Computed values

Compound	Symmetry	Case	Theory	Remark	Result	experimental value
titanite-type CaGe₂O₅	C2/c, #15	uniaxial strain ∥ [010]: -2%	DFT (r2SCAN)	-	mean atomic volume 11.3 A^3/atom	unstrained CaGe2O5 (P1): volume = 11.28 Å³/atom (diffraction)
CaIrPtSi₂	I-4m2, #119	-	hybrid DFT (HSE06)	-	elastic constant C33 255.2 GPa; elastic constant C44 95.81 GPa; VRH Poisson's ratio 0.234; v_L (polycrystal) 5.458 km s⁻¹; shear sound speed (polycrystalline) 3.218 km s⁻¹; θ_D from elastic constants 415.8 K	-
HfVWSi₆	Fmm2, #42	-	DFT-PBEsol	-	calculated bandgap energy 0.00 eV	-
CdLaZnIn₂	I4mm, #107	-	DFT (r2SCAN)	-	D_calc 7.472 g/cc; mean NN distance 2.804 Å; a-axis lattice constant 4.519 Å; length of lattice vector c 11.89 Å; mean radius of the first coordination shell around the cadmium site 2.540 Å	-
Au₈SF₆	R-3, #148	-	PET-MAD-S 1.6 (machine-learned potential)	-	mean atomic volume 16.4 A^3/atom	-
V2MoCo9	P-3m1	-	DFT-PBEsol	-	mean density of states in a window of roughly ±0.4 eV centred on E_F 0.954 states/eV per atom; Voigt–Reuss–Hill shear modulus 170.1 GPa; aggregate Young's modulus Y (VRH) 425.4 GPa; maximum phonon frequency at Γ (simulation cell) 315.4 cm-1; mixing enthalpy with respect to Pm-3m VCo₃ and Pm-3m MoCo₃ -0.798 meV/atom; VRH Poisson's ratio 0.250	-
FeCuC5N6O	I4mm	-1.2% biaxial strain in the (001) plane	DFT-PBEsol	-	lowest q = 0 optical phonon frequency ν_opt (minus sign if imaginary) -26.18 cm-1	-
YCuSnSe₂S	Cc, #9	(100) biaxial strain, ε = +1.2%	r2SCAN+rVV10	-	calculated bandgap energy 1.42 eV	-
TaTi₂W₃	Amm2, #38	-	DFT (LDA)	-	mean density of states in a window of roughly ±0.2 eV centred on E_F 1.278 states/eV per atom	-
Ag₂O₃	Fdd2, #43	(100) biaxial strain, ε = -2%	hybrid DFT (HSE06)	-	calculated minimum direct band gap 2.184 eV; E(ε) − E(0) 5.919 meV/atom; average in-plane stress (tensile positive) -3.813 GPa	-
Hf₃ZrC₂N₂	Pmm2, #25	-	r2SCAN+rVV10	doubtful: it includes the strain energy of another functional's geometry	formation enthalpy -1.69 eV/atom	-
Cu₂Al₃	P-3m1, #164	-	hybrid DFT (HSE06)	-	mean atomic volume 14.8 A^3/atom	-
HfMo₂VC₄	P4/mmm, #123	-	PBEsol+DMFT	-	calculated bandgap energy 0.00 eV	-
TaTi₂SiC₄	P3m1, #156	-	OFR2	-	mean density of states in a window of roughly ±0.2 eV centred on E_F 0.278 states/eV per atom	-
RuTiAl	I4mm	-	vdW-DF2	-	mean density of states in a window of roughly ±0.2 eV centred on E_F 1.194 states/eV per atom; mean carrier speed at the Fermi energy 1.738 10⁵ m/s; spin polarization near the Fermi level -4.25 %; maximum local spin moment 0.307 μ_B	-
Sr₂CuO₄	I4/mmm, #139	at 4 GPa	optB86b-vdW	-	mean atomic volume 12.7 A^3/atom	-
CrFeCoPb	F-43m, #216	lattice parameters set to CrFeCoGe values	DFT (r2SCAN)	-	mean density of states in a window of roughly ±0.2 eV centred on E_F 0.507 states/eV per atom; mean carrier speed at the Fermi energy 2.709 10⁵ m/s; spin polarization near the Fermi level 65.32 %; maximum local spin moment 2.035 μ_B	-
Mg₃ZnSeTe₃	Cm, #8	-	DFT-PBEsol	without LO-TO splitting	highest Γ-point phonon frequency 288 cm-1	-
Cd₂ScIn₃O₈	R-3m, #166	-	MACE-MPA-0+D3(BJ) (machine-learned potential)	-	shear sound speed (polycrystalline) 2.654 km s⁻¹; θ_D from elastic constants 369.3 K	-
AgBiSnS₄	Imma, #74	-	DFT (r2SCAN)	without LO-TO splitting	highest Γ-point phonon frequency 311 cm-1	-
NaLaRuH₆	F-43m, #216	+6.75% [001]/[110] shear strain	DFT (r2SCAN)	-	static dielectric constant 12.0	-
Ta₂ZrTiN₄	P3m1, #156	-	PET-OMAD-S (machine-learned potential)	-	Voigt–Reuss–Hill shear modulus 155.2 GPa; aggregate Young's modulus Y (VRH) 392.0 GPa; elastic constant C11 497.8 GPa; elastic constant C12 166.1 GPa; elastic constant C13 162.9 GPa; elastic constant C33 501.2 GPa	-
CdHgZn₂S₄	R3m, #160	uniaxial strain ∥ [11-20]: -1.5%	r2SCAN+D3(BJ)	-	calculated minimum direct band gap 1.029 eV	-
TiNi₂Si₂	I4/mmm, #139	at 10 GPa	r2SCAN-L	-	mean atomic volume 12.2 A^3/atom	-